Computed values

* monoclinic YAlO3 [P21/m]: PBEsol cell volume per atom 13.3 Å^3/atom [experiment: YAlO3 (P63/mmc): volume = 12.34 Å³/atom (diffraction)]